First-principles data

formula	symmetry	system	measured	theory	remark	result
HfIn2Sn	No. 119	-	-	DFT (r2SCAN)	-	lowest ω_opt(Γ) (< 0 if imaginary) 69.74 cm-1
HfTiPdCu	No. 99	-	-	optB88-vdW	-	DOS near E_F (about ±0.2 eV) 0.540 states/eV per atom; Fermi velocity averaged over the Fermi surface 3.815 10⁵ m/s
ZrPbO4	No. 119	-	-	DFT-PBEsol	-	ΔE_f -2.12 eV atom⁻¹
HfReSi	No. 189	lattice fixed to that of TaReSi	-	DFT-PBEsol	-	DOS near E_F (about ±0.2 eV) 0.256 states/eV per atom
RbLiTe	No. 187	-	-	DFT-PBEsol	-	computed electronic band gap 1.97 eV
In2Al4N5P	No. 156	-	-	revTPSS	-	cell volume per atom 13.6 A^3/atom
TaHfInC	No. 187	-	-	DFT (r2SCAN)	-	intrinsic resistivity at 300 K 28.6 uOhm cm
InBSb2	No. 115	-	-	DFT-PBEsol	-	elastic stiffness c33 107.7 GPa; elastic stiffness c44 36.59 GPa; orientationally averaged unscreened plasma frequency 1.505 eV; intraband plasma frequency ω_p (E ∥ ab) 1.519 eV; intraband plasma frequency ω_p (E ∥ c) 1.477 eV; bulk resistivity × MFP, directional mean 99.76 10⁻¹⁶ Ω m²
PdCuZnAl	P4mm	-	-	DFT (r2SCAN)	-	intrinsic resistivity at 300 K 6.5 uOhm cm
Cd3Hg2STe4	No. 160	-	-	PET-OMAD-S (machine-learned potential)	without LO-TO splitting	highest optical phonon frequency at Γ 244 cm-1
ZrNb2MoS8	No. 156	-	-	DFT (r2SCAN)	-	DOS near E_F (about ±0.4 eV) 0.291 states/eV per atom; spin polarization near the Fermi level -32.25 %; maximum spin magnetic moment on a single atom 0.501 μB
AuAg4Sn	No. 6	-	-	optB88-vdW	-	cell volume per atom 19.1 A^3/atom
hafnium indium carbide MAX phase	-	P = 8 GPa	-	DFT-PBEsol	-	DOS near E_F (about ±0.2 eV) 0.241 states/eV per atom
Nb6Cr	No. 12	uniaxial strain ∥ [100]: +1%	-	vdW-DF-cx	-	cell volume per atom 16.8 A^3/atom
Cs2Li4AsSb	No. 25	-	-	DFT (r2SCAN)	-	ΔE_f -0.71 eV atom⁻¹
L12 Co3Pt	-	-	-	DFT-PBEsol	-	θ_D from the mean sound velocity 429.4 K
CsN3	R-3m	-	CsN3 (I4/mcm): density 3.5 g/cm³ (approximate)	hybrid DFT (HSE06)	-	ρ 2.578 g cm⁻³; ⟨d_NN⟩ 1.688 Å; cell parameter a 4.793 Å; lattice parameter c 17.00 Å; ⟨d_NN⟩ (Cs site, 6-fold coordination) 3.225 Å
beta-hafnium molybdate	No. 15	-	a = 11.414, b = 7.91, c = 7.439 Å (powder X-ray diffraction, on the paper's own axes)	DFT (r2SCAN)	-	cell parameter a 11.45 Å; lattice parameter c 7.444 Å; ρ 5.827 g cm⁻³; ⟨d_NN⟩ 1.826 Å; angle between the a and c axes of the conventional cell 122.3 deg; minimum first-shell distance around Hf 2.111 Å
Ba2Zn2AsSbF2	No. 99	uniaxial strain ∥ [100]: -0.5%	-	hybrid DFT (HSE06)	-	computed minimum vertical band gap 0.556 eV; strain energy E_s 0.154 meV per atom; uniaxial stress (tension positive) -0.432 GPa
MgCd3S2Te2	Amm2	-	-	HSE12	-	cell volume per atom 29.4 A^3/atom
Hf3Ti2SSe9	P3m1	-	-	rVV10	-	cell volume per atom 24.2 A^3/atom
Rh2PtIn	No. 139	-	-	DFT (r2SCAN)	-	ΔE_f -0.25 eV atom⁻¹
Mn2OsSi	No. 47	biaxial ε_∥ = +1.2%, (100) plane	-	PBEsol+SOC	doubtful	computed electronic band gap 0.00 eV
hexagonal germanium(IV) oxide	-	biaxial ε_∥ = +3%, (0001) plane	unstrained GeO2 (P3121): highest zone-centre phonon 960 cm⁻¹ (Raman)	rigid-ion Morse (force field)	doubtful; without LO-TO splitting	highest optical phonon frequency at Γ 1026 cm-1
Lu2Hf2O5Se2	I4/mmm	-	-	DFT (LDA)	-	ΔE_f -3.29 eV atom⁻¹
CdSn2As2	R-3m	-	-	rVV10	without LO-TO splitting	highest optical phonon frequency at Γ 165 cm-1
TiTa2W	No. 123	-	-	HISS+SOC	-	computed electronic band gap 0.00 eV
ordered Sn0.5Ge2.5Pb	No. 35	-	-	v2-sregTM	-	DOS near E_F (about ±0.2 eV) 0.118 states/eV per atom
K3NaW2O8	No. 164	-	K3NaW2O8 (C2/c): volume 17.39 Å³/atom (293 K, diffraction)	DFT-PBEsol	-	cell volume per atom 17.2 A^3/atom
InGa3Sb4Se4	No. 8	-	-	rVV10	-	harmonic mean of the directional hole effective masses 0.599 m₀; Hill-averaged shear modulus G_H 10.93 GPa; Hill-averaged Young's modulus 28.44 GPa; ω_max(Γ) of the simulation cell 238.4 cm-1; excess enthalpy over a mechanical mixture of Pm InSbSe and Pm GaSbSe 6.050 meV per atom; ν_VRH 0.301
SrAg5	F-43m	at 2 GPa	-	DFT (r2SCAN)	-	computed electronic band gap 0.00 eV
CsHgBrICl	No. 11	-	-	DFT (r2SCAN)	-	mean nearest-neighbour distance of I 2.757 Å; mean nearest-neighbour distance of Cl 2.490 Å